First-principles data

KCaSnNbO6 in F-43m by PBE0@PBE => calculated smallest direct gap 6.245 eV
NbTi2MoN4 in P4/mmm by MACE-MPA-0 (machine-learned potential) => energy of formation -1.17 eV per atom
AuSn in R-3m by PBE => volume 24.1 Å³ per atom [lab value: AuSn (P63/mmc): volume 22.35 Å³/atom (diffraction)]
WMo7N8 in P3m1, +0.5% (0001) biaxial strain by MACE-MPA-0 (machine-learned potential) => volume 10.0 Å³ per atom
Ga7AlBi8 in P-4m2 by PBE (remark: doubtful) => density of states within about 0.4 eV of the Fermi level 0.109 states/eV per atom
WFe in Cmmm, -2.4% (001) biaxial strain by MACE-MPA-0 (machine-learned potential) => energy relative to the unstrained cell 23.83 meV/atom, mean in-plane stress, positive in tension -12.16 GPa
Pb2HfTiO6 in Pmm2, -1% biaxial strain in the (001) plane by PBEsol => lowest optical phonon at the zone centre (negative if imaginary) 39.84 cm⁻¹
Pt2Si in I4/mmm, +3.6% uniaxial strain parallel to [100] by CHGNet 0.3.0 (machine-learned potential) => lowest optical phonon at the zone centre (negative if imaginary) 67.22 cm⁻¹
Pt4Pd2Ge3 in Amm2 by r2SCAN => calculated band gap 0.00 eV
Ag2CoSnO4 in C2/m, ↑↓↑↓ spin stacking of (001) planes by PW91+U (remark: doubtful: it includes the strain energy of another functional's geometry) => energy relative to the ferromagnetic start -4.03 meV per Co atom
MgAlPO5 in P2_1/c, shear strain of +2.25% between the [010] and [001] directions by PET-OMat-S (machine-learned potential) => lowest optical phonon at the zone centre (negative if imaginary) 81.76 cm⁻¹
Hf2Pt2Se3S5, two-dimensional structure, ε_biax = +0.75% in plane by PET-MAD-S 1.6+D3(BJ) (machine-learned potential) => energy relative to the unstrained cell 0.767 meV/atom, mean in-plane stress, positive in tension 0.443 N/m
SiC in P6_3/mmc by LDA => volume 14.1 Å³ per atom [lab value: SiC (R3m): volume 10.33 Å³/atom (diffraction)]
InBN2 in R3m by PET-OMat-S (machine-learned potential) => lowest optical phonon at the zone centre (negative if imaginary) 161.8 cm⁻¹
CuNi3O2F6 in P2_1/c by PBE+U => largest spin moment on one atom 1.870 μB
CsBa2PCl2 in P-6m2 by PBE0 => calculated smallest direct gap 2.733 eV
HfTiZr2S8 in I-42m by TASK => hole mass (harmonic mean over directions) 0.684 m_e
AuIn in P4/mmm, initial space group P4/mmm by PET-OMat-S (machine-learned potential) => bulk modulus 65 GPa
SnSiGe8C2 in Cm, +0.8% biaxial strain in the (010) plane by PET-MAD-S 1.6 (machine-learned potential) => volume 19.7 Å³ per atom
B3 AlSb, +2% (111) biaxial strain by HSE06@PBE => calculated smallest direct gap 1.761 eV [lab value: unstrained AlSb (zincblende, F-43m): smallest direct gap 2.3 eV (295 K, critical point E0, electroreflectance)]
Sn4Ge4Se7Te in Pm, +2% uniaxial strain along [100] by rVV10 => calculated band gap 0.70 eV
zincblende SnGe by GFN1-xTB (tight binding) => shear modulus (Hill average) 22.67 GPa, Young's modulus (Hill average) 60.93 GPa, energy relative to the P3m1 structure -53.09 meV/atom, Poisson's ratio (Hill average) 0.344, Vickers hardness (empirical estimate) 3.423 GPa, longitudinal speed of sound in a polycrystal 4.117 km/s
Ca2Pd3Ge in R-3m by PBE => density of states within about 0.2 eV of the Fermi level 0.313 states/eV per atom
FeRhPtAl in Pmmm by PBE => calculated band gap 0.00 eV